DFT results

compound, space group, system, observed, theory, remark, result
Ga₃AlN₄, "Cm, monoclinic", "(010) facet, d_slab = 7.9 Å", -, PBEsol, -, avg. NN distance rNN 1.875 Å; distance between the top and bottom atomic planes of the slab 6.438 Å; shortest interatomic distance 1.793 Å
ferrous chloride, "R3̄m, rhombohedral", "freestanding sheet, 4-layer stack", -, rev-vdW-DF2, -, electron work function 5.69 eV
PtCuAl₄, "R3̄m, rhombohedral", "(112̄0) facet, d_slab = 8.2 Å", -, PBEsol, -, electronic DOS in a window of about ±0.2 eV centered on the Fermi energy 0.417 states/eV per atom
marcasite-type RuP2, Pnnm, "(100) surface, 7.7 Å film", -, PBE+D2, -, electron work function 4.91 eV
TaMoS₃Se, "P3m1, trigonal", "point defect Se(S)⁰ (site 2 of 3), supercell of 24 atoms", -, LDA, doubtful, electronic DOS in a window of about ±0.4 eV centered on the Fermi energy 0.353 states/eV per atom
Nb₄P₄Se₃S, "C2, monoclinic", -, -, PBE, doubtful: it includes the strain energy of another functional's geometry, ΔHf -0.72 eV/atom
rocksalt lead telluride, "Fm3̄m, cubic", "(001) facet, d_slab = 6.4 Å", PbTe (Fm-3m): ionisation energy = 5 eV (sum of gap and electron affinity), TPSS, "doubtful: the k-points may have missed a band edge, or a crossing of bands", ionisation energy 4.41 eV
Ga₂AlN₃, "Imm2, orthorhombic", "(010) facet, d_slab = 14.3 Å", -, PBE, -, surface energy γ 1.72 J m-2
TiGeO₄, "Cmmm, orthorhombic", "(100) facet, d_slab = 9.6 Å", -, PW91, -, ionisation energy 7.52 eV
Sn₂GeC, "P4̄m2, tetragonal", -, -, PW91, -, cell volume per atom 22.7 A^3/atom
hexagonal rhenium diboride, -, -, volume = 9.08 Å³/atom (diffraction), PET-OMat-S (machine-learned potential), -, cell volume per atom 9.2 A^3/atom
ThCr2Si2-type LaCo₂P₂, -, "(101) facet, d_slab = 3.5 Å", -, PBEsol, -, electron work function 4.53 eV
In2NP, P3m1, "(11-20) surface, 5.8 Å film", -, PBE, -, surface energy γ 0.53 J m-2
rocksalt tin telluride, -, "(001) facet, d_slab = 18.9 Å", -, PBE, -, ionisation energy 4.13 eV
IrCo₃Ni₂, "P3̄m1, trigonal", -, -, PET-OMat-S (machine-learned potential), -, lowest zone-center optical phonon frequency (negative if imaginary) 63.36 1/cm
InGaAl2O6, Cm, -, -, PBEsol, -, hole effective mass (harmonic mean over directions) 3.485 m_0; enthalpy of mixing ΔH_mix from the C2/m end members GaAlO₃ and InAlO₃ 21.17 meV per atom
FeB, Cmcm, "(001) surface, 4.4 Å film", -, PBE, -, net spin moment 0.73 μB per atom
Mo4S5SeTe2, Cm, "sheet, 2 layers", -, LDA, -, cleavage energy Ecl 0.32 J m-2
sodium bismuth sulfide, "R3̄m, rhombohedral", "(112̄0) facet, d_slab = 4.0 Å", "NaBiS2 (alloy, Fm-3m): band gap = 1.4 eV (nanostructure, optical absorption)", r2SCAN, -, calculated min. direct gap 2.885 eV
In₂AsP, "P4̄m2, tetragonal", -, -, PBEsol+D3(BJ), -, calculated energy of the lowest unoccupied state relative to the highest occupied state 0.000 eV
NaAgSc₂Te₄, "P4/mmm, tetragonal", -, -, PBEsol, -, electronic DOS in a window of about ±0.4 eV centered on the Fermi energy 0.294 states/eV per atom
TiSi, Cmmm, "(010) surface, 8.4 Å film", -, LDA, -, electronic DOS in a window of about ±0.2 eV centered on the Fermi energy 0.895 states/eV per atom
alpha-cristobalite SiO2, P41212, -, "C44 = 67.2 GPa (single crystal, Brillouin scattering)", PBE+D3(BJ), -, C44 67.46 GPa
Ge₃C, "P6₃mc, hexagonal", "(112̄0) facet, d_slab = 3.7 Å", -, PBE, -, EA 3.93 eV
AgLiCl₂, "R3̄m, rhombohedral", "(101̄0) facet, d_slab = 6.4 Å", -, HSE03, -, calculated energy band gap 2.44 eV
Na₃BSe₃, "C2/c, monoclinic", -, -, PBEsol, -, hole effective mass (harmonic mean over directions) 1.408 m_0
VMoN2, P-3m1, -, -, r2SCAN, -, electronic DOS in a window of about ±0.2 eV centered on the Fermi energy 0.476 states/eV per atom; mean Fermi velocity ⟨vF⟩ 4.920 10⁵ m/s
Mg₂Hg, "Pnma, orthorhombic", -, -, PBEsol, -, electronic DOS in a window of about ±0.4 eV centered on the Fermi energy 0.324 states/eV per atom
CaY₂Te₂Se₂, "P2/m, monoclinic", -, -, PBEsol, -, ΔHf -1.69 eV/atom
rhombohedral bismuth selenide, "R3̄m, rhombohedral", "point defect As(Se) (3-fold site), x_As = 4.76%", -, r2SCAN+rVV10, "doubtful: the moment doesn't fit the electron count, so bands are partly filled on this k-mesh", total spin moment ms of the cell 0.779 μ_B; maximum spin magnetic moment on a single atom 0.101 μ_B
ZrTi3Pd4Sn4, P-43m, -, -, PBEsol, -, ΔHf -0.67 eV/atom
Ge3Si3N8, P-6, "neutral Si vacancy, 28-atom cell", -, PBE, -, average outward relaxation of the first-neighbor shell around the defect 0.123 Å; largest displacement magnitude among host-lattice atoms 0.253 Å